DFT results

According to r2SCAN, WAs2 (#140) (cell parameters taken from WSb2) has an avg. NN distance rNN of 2.856 Å and a ⟨d⟩ from the As site to its 5 NNs of 2.883 Å.
According to PBEsol+SOC, RbFeGaF6 (#149) has a maximum atom-resolved spin moment of 3.649 μ_B and a magnitude of the largest atomic orbital magnetic moment of 0.010 μ_B.
According to HSE03, SrZnSn (#187) (cell parameters taken from SrAgSn) (remark: doubtful) has a Fermi-surface average of vF of 6.909 10⁵ m/s.
At the PET-OMAD-S (machine-learned potential) level, Mg6Pd8PbAs (P2/m) shows an E_form of -0.60 eV per atom.
According to rVV10, C8H20Cl4Se2Sn (#14) (external pressure of 2 GPa) has a conduction-band effective mass of 1.71 m0.
At the PBEsol level, Ta3MoW2C3 (P3m1) shows an E_form of -0.40 eV per atom.
At the r2SCAN level, Pt3Ni5Ge3Si5 (#8) (external pressure of 3 GPa) shows an a-axis length of 10.65 Å, a cell length b of 6.909 Å, a lattice constant c of 7.887 Å, a ρ of 9.552 g cm⁻³, an avg. NN distance rNN of 2.327 Å and a shortest Pt–X distance (X in the first shell) of 2.380 Å.
At the PBEsol level, BaLuTe2H (#123) shows an atomic volume of 28.8 Å³/atom.
According to r2SCAN, TiNiCu2 (P21/m) (-0.5% biaxial strain in the (001) plane) has a longest Ni–X distance (X = first-shell neighbor) of 2.803 Å and a relative change in the (001) interplanar spacing of 0.428 %.
Measurements on MnTe2 (pyrite, Pa-3) find an ordered moment of 5 μB (for Mn). At the LDA level, MnTe2 (#64) shows a density of states within about 0.2 eV of the Fermi energy of 0.695 states/eV per atom, a spin polarization ratio near the Fermi energy of -44.97 % and a maximum atom-resolved spin moment of 2.287 μ_B.
At the PET-OMat-S (machine-learned potential) level, CoVRhSe4 (#8) (remark: without LO-TO splitting) shows a highest optical phonon frequency at Γ of 296 1/cm.
At the LDA level, Zn3STe2 (P3m1) shows a calculated Eg (direct) of 0.325 eV.
At the rVV10 level, CTe2 (#60) (ε_biax = +1.6% in the (001) plane) (remark: doubtful) shows a conduction-band effective mass of 0.66 m0.
According to PET-OMat-S (machine-learned potential), Ta2Ge (I4/mmm) has a G_VRH of 88.22 GPa, a Hill Young's modulus EH of 228.0 GPa, a c11 of 272.9 GPa, a c12 of 159.7 GPa, a c13 of 105.7 GPa and a c33 of 357.7 GPa.
At the PET-OMat-S+D3(BJ) (machine-learned potential) level, KNaSr2Cl6 (#146) (+0.75% [11-20] uniaxial strain) shows an atomic volume of 30.7 Å³/atom.
At the WC level, Ag5Si (C2/m) shows a density of states within about 0.2 eV of the Fermi energy of 0.251 states/eV per atom.
At the r2SCAN+rVV10 level, MgCdNi4Ga2 (#65) shows an E_form of -0.21 eV per atom.
As measured, unstrained Ba3In2O6 (I4/mmm) has a volume of 17.33 Å³/atom (diffraction). At the SCAN level, Ba3In2O6 (#139) (ε_biax = -2.4% in the (001) plane) shows an atomic volume of 16.8 Å³/atom.
At the MACE-MPA-0 (machine-learned potential) level, SrTe3 (P-421m) shows a bulk modulus B of 30 GPa.
According to r2SCAN+SOC, Ag3Pd2Sn (C2) (at 5 GPa) has a density of states within about 0.2 eV of the Fermi energy of 0.315 states/eV per atom.
According to PET-OMat-S (machine-learned potential), CoAu2In2 (P3m1) has an atomic volume of 19.6 Å³/atom.
At the HSE06 level, NaLiSc2S4 (#156) (external pressure of 4 GPa) shows a calculated Eg (direct) of 3.417 eV.
According to r2SCAN+SOC, D03 Mn3Si (-1% [111] uniaxial strain) has a total magnetic moment per atom of 0.75 Bohr magnetons per atom.
At the BLYP+D3 level, C6H12O2 (#2) shows a calculated Eg (direct) of 5.291 eV.
According to r2SCAN, SrCaY4O8 (#38) has a conduction-band effective mass of 0.75 m0.
According to PBEsol+DMFT, Ti2WAl2 (#12) has a largest persistent d-electron local moment in the paramagnet of 0.143 μ_B, a maximum equal-time d-shell moment of 1.634 μ_B and a quasiparticle mass enhancement 1/Z of 1.145.
At the PBEsol level, ScFe2Ga4 (I4/mmm) (at 8 GPa) shows an a-axis length of 6.186 Å, a lattice constant c of 4.883 Å, a ρ of 7.740 g cm⁻³ and an avg. NN distance rNN of 2.486 Å.
According to HSE06, Rb2GeCl4 (#12) (cell parameters taken from Rb2SnCl4) (remark: doubtful: it relaxed to a cell whose proportions differ from the given one's by over 8%) has a calculated Eg (direct) of 3.825 eV.
At the r2SCAN level, MnFe3Ni12 (#123) (ε = +1% along [110], all other strain components zero) shows a total magnetic moment per atom of 1.35 Bohr magnetons per atom.
At the r2SCAN-L level, Fe4Ir8In3Ga (#221) shows a total magnetic moment per atom of 1.08 Bohr magnetons per atom.
According to LDA, Nb2Re2S7Te (#6) has a calculated Eg (direct) of 1.112 eV.
At the HSE06 level, NaBaZnSb (#216) (cell parameters taken from NaBaHgSb) shows a Voigt-Reuss-Hill Poisson ratio ν_VRH of 0.293, a longitudinal acoustic velocity (polycrystalline average) of 2.865 km s⁻¹, a polycrystalline transverse sound velocity of 1.550 km s⁻¹ and a θD^el of 160.8 K.